compound  space group  system  observed  method  theoretical bandgap energy [eV]
TiCo  Pnma  (100) surface, 5.2 Å film  bulk TiCo (Pm-3m): band gap 0 eV (a metal, no gap)  r2SCAN  0.00
Li2CaBr4  C2/m  (010)-oriented surface, film thickness 8.5 Å  -  HISS  5.88
BaMgF4  Cmc21  (010)-oriented surface, film thickness 7.3 Å  bulk BaMgF4 (Cmc21): optical gap 9.5 eV (absorption onset from transmission and excitation spectra)  HSE06  8.58
BaSnS3  Pnma  (001)-oriented surface, film thickness 7.3 Å  -  r2SCAN  1.35
BaMgAu2Zn2  P-3m1  (10-10)-oriented surface, film thickness 15.6 Å  -  PBEsol  0.00
La2PdAgGe2  P-6m2  (11-20)-oriented surface, film thickness 8.8 Å  -  HISS  0.00
Zr2TiSnTe8  P2/m  two-dimensional crystal, 1L  -  LDA  0.00
Sc2Se  -  (100) slab, approximately 7 Å thick, with In on the outermost Sc sites  -  LDA  0.00